Calculated properties

crystal  symmetry  case  functional  remark  result  measured
Ga₂Sn₄BiAs  Aem2  +2.4% (001) biaxial strain  DFT-r2SCAN  -  D(E) averaged from about 0.4 eV below to about 0.4 eV above E_F 0.130 states/eV per atom; strain energy 7.404 meV/atom; mean in-plane stress σ_∥ (positive = tensile) 1.512 GPa  -
WS₂ (tungsten disulfide)  P6̄m2  2 GPa  GFN1-xTB (tight binding)  doubtful: it relaxed to a cell whose proportions differ from the given one's by over 8%  mean atomic volume 17.0 Å3/atom  WS2 (R3m) at ambient pressure: volume = 17.74 Å³/atom (diffraction)
CsPbI₃ (cesium lead iodide)  Cmcm  -  MS2  -  mean atomic volume 46.4 Å3/atom  CsPbI3 (Pnma): volume = 47.46 Å³/atom (295 K, diffraction)
YAl3B4O12  R32  at 16 GPa  DFT-HSE06  -  mean atomic volume 8.4 Å3/atom  YAl3B4O12 (R32) at ambient pressure: volume = 9.02 Å³/atom (diffraction)
Li2MgC2O6  R-3  -  HSE06@PBE  -  calculated E_gap 6.62 eV  -
La₂Se₂HF  P6̄m2  -  BLYP  -  calculated minimum direct band gap 2.291 eV  -
Ti₂Cu₃  I4/mmm  +1.5% [001]/[100] shear strain  DFT-r2SCAN  -  D(E) averaged from about 0.2 eV below to about 0.2 eV above E_F 0.537 states/eV per atom; spin polarisation near the Fermi level -18.37 %; maximum local spin moment 0.516 Bohr magnetons  -
YTiTa2O8  P2  -  r2SCAN+rVV10  -  net magnetization 0.08 Bohr magnetons per atom  -
DyCuPb  F4̄3m  -  DFT-HSE06  -  net magnetization 1.67 Bohr magnetons per atom  -
CeCo₃B₂  P6/mmm  +3% (0001) biaxial strain  DFT-PBEsol  -  D(E) averaged from about 0.2 eV below to about 0.2 eV above E_F 0.728 states/eV per atom; strain energy 17.69 meV/atom; mean in-plane stress σ_∥ (positive = tensile) 7.742 GPa  -
MnSO4  Cmcm  -1.2% biaxial strain in the (001) plane  optB86b-vdW  -  net magnetization 0.83 Bohr magnetons per atom  -
Ag4Al3  I4mm  -  DFT-r2SCAN  -  mean atomic volume 16.6 Å3/atom  -